Simulation summary

ZrGeO4 (Cmmm, orthorhombic) by PBE+U (remark: without LO-TO splitting) → highest Γ-point phonon frequency 757 1/cm [experiment: ZrGeO4 (I41/a): highest zone-centre phonon = 802 cm⁻¹ (powder, Raman spectroscopy)]
Ag2PbTiO4 (I-4m2, tetragonal) by MACE-MPA-0 (machine-learned potential) (remark: without LO-TO splitting) → highest Γ-point phonon frequency 555 1/cm
L12 Cu3Ag (Pm-3m), +2% biaxial strain in the (001) plane by DFT-PBEsol (remark: without LO-TO splitting) → highest Γ-point phonon frequency 231 1/cm
Mn3Fe2Ni (Pmm2, orthorhombic) by MACE-MPA-0 (machine-learned potential) (remark: without LO-TO splitting) → highest Γ-point phonon frequency 220 1/cm
TaSi2 (Fddd) by DFT-PBE (remark: without LO-TO splitting) → highest Γ-point phonon frequency 417 1/cm
GeBiSbTe4, sheet by DFT (LDA) (remark: without LO-TO splitting) → highest Γ-point phonon frequency 175 1/cm
SnGeO4 (Cmmm, orthorhombic), 5 GPa by DFT-PBE (remark: without LO-TO splitting) → highest Γ-point phonon frequency 788 1/cm
SnSi2O6 (C2, monoclinic), +3% uniaxial strain parallel to [100] by DFT-PBEsol (remark: without LO-TO splitting) → highest Γ-point phonon frequency 1049 1/cm
B3 MgTe by DFT-PBEsol (remark: without LO-TO splitting) → highest Γ-point phonon frequency 240 1/cm [experiment: MgTe (phase not stated): zone-centre TO phonon = 235 cm⁻¹ (300 K, Raman spectroscopy)]
Al2AsSb (P3m1, trigonal) by DFT-PBE (remark: without LO-TO splitting) → highest Γ-point phonon frequency 345 1/cm
InGaSeTe (R3m, rhombohedral) by PBE+D4 (remark: without LO-TO splitting) → highest Γ-point phonon frequency 259 1/cm
ReNi2Zn (Pmmm) by optB88-vdW (remark: without LO-TO splitting) → highest Γ-point phonon frequency 250 1/cm
CrB (Cmcm), +1% uniaxial strain along [010] by PET-OMat-S (machine-learned potential) (remark: without LO-TO splitting) → highest Γ-point phonon frequency 823 1/cm
Hg2SSe (R3m) by DFT-PBEsol (remark: without LO-TO splitting) → highest Γ-point phonon frequency 244 1/cm
4H-ZnS (P63mc) by PBE+D3(BJ) (remark: without LO-TO splitting) → highest Γ-point phonon frequency 346 1/cm [experiment: ZnS (F-43m): highest zone-centre phonon = 277.5 cm⁻¹ (16 K, Raman scattering)]
CdHgSTe (P3m1, trigonal) by PET-OMat-S (machine-learned potential) (remark: without LO-TO splitting) → highest Γ-point phonon frequency 241 1/cm